Simulation summary

Q: What does r²SCAN give for Li2HfWO6 (P4/m) (remark: doubtful: it includes the strain energy of another functional's geometry)?
A: The ΔE_f is -2.70 eV atom⁻¹.

Task: estimate the GGA-PBE result for HfO4Ti (R-3m).
Answer: ΔE_f -3.03 eV atom⁻¹
In experiments on HfO4Ti (orthorhombic alpha-PbO2 type, disordered, Pbcn), the formation enthalpy is -2034 kJ/mol (powder, 298 K, oxide-melt solution calorimetry with tabulated oxide enthalpies).

Q: What does GGA-PBE give for D023 Al3Hf?
A: The ΔE_f is -0.40 eV atom⁻¹.
Experiment gives it a formation enthalpy of -148 kJ/mol (give or take 0.021, at 300 K, by direct drop calorimetry).

Q: What does r²SCAN give for Al2CuIr (P4mm)?
A: The ΔE_f is -0.47 eV atom⁻¹.

Q: What does GGA-PBEsol give for Ba2CoO6W (Fm-3m)?
A: The ΔE_f is -2.42 eV atom⁻¹.

Task: estimate the r²SCAN+rVV10 result for SeTe3W2 (P3m1) (remark: doubtful: it includes the strain energy of another functional's geometry).
Answer: ΔE_f -0.18 eV atom⁻¹

Q: What does r²SCAN+rVV10 give for Ge3Si5WZr3 (P2) (remark: doubtful: it includes the strain energy of another functional's geometry)?
A: The ΔE_f is -0.40 eV atom⁻¹.

Q: What does GGA-PBEsol give for AlO3Sc (Cm) (remark: doubtful: it includes the strain energy of another functional's geometry)?
A: The ΔE_f is -3.21 eV atom⁻¹.

Q: What does PBE+D3 give for InGaO2 (R3m)?
A: The ΔE_f is -1.23 eV atom⁻¹.

Q: What does r²SCAN+rVV10 give for AlO6Pb2Ta (P4/mmm) (remark: doubtful: it includes the strain energy of another functional's geometry)?
A: The ΔE_f is -2.52 eV atom⁻¹.

Task: estimate the r²SCAN result for CGe6Sn (P3m1).
Answer: ΔE_f 0.25 eV atom⁻¹

Task: estimate the rSCAN result for C6GePb3 (Cm) (remark: doubtful: it includes the strain energy of another functional's geometry).
Answer: ΔE_f 0.93 eV atom⁻¹

Q: What does PET-OMat-S (machine-learned potential) give for GeHg2 (I41/amd) (remark: doubtful)?
A: The ΔE_f is 0.44 eV atom⁻¹.

Task: estimate the r²SCAN result for ZnSnS2 (R3m) (remark: doubtful: it includes the strain energy of another functional's geometry).
Answer: ΔE_f -0.56 eV atom⁻¹

Task: estimate the GGA-PBE result for FeMnPd9Pt (P3m1).
Answer: ΔE_f -0.13 eV atom⁻¹

Q: What does GGA-PBE give for AlIn2N4Y (I4/mmm) (remark: doubtful: it includes the strain energy of another functional's geometry)?
A: The ΔE_f is -0.42 eV atom⁻¹.

Task: estimate the PBE+SOC result for Ge3SiSn6 (R3m) (remark: doubtful: it includes the strain energy of another functional's geometry).
Answer: ΔE_f 0.10 eV atom⁻¹

Q: What does PET-OMat-S (machine-learned potential) give for Al4AsN3 (P3m1)?
A: The ΔE_f is -0.94 eV atom⁻¹.

Q: What does PET-OMat-S (machine-learned potential) give for AsGeIr6 (R-3m)?
A: The ΔE_f is 0.31 eV atom⁻¹.

Q: What does LAK give for AlBNSb (Pmm2) (remark: doubtful: it includes the strain energy of another functional's geometry)?
A: The ΔE_f is 0.08 eV atom⁻¹.

Q: What does SevenNet-l3i5 (machine-learned potential) give for Pb2HfZrO6 (P4/mmm)?
A: The ΔE_f is -2.46 eV atom⁻¹.

Q: What does r²SCAN give for Mg14SbZn (P-6m2)?
A: The ΔE_f is -0.03 eV atom⁻¹.

Task: estimate the PW91 result for MnFePt2 (Pmmm).
Answer: ΔE_f -0.41 eV atom⁻¹

Q: What does GGA-PBE give for Ta3Nb3CN5 (Cm) (remark: doubtful: it includes the strain energy of another functional's geometry)?
A: The ΔE_f is -1.03 eV atom⁻¹.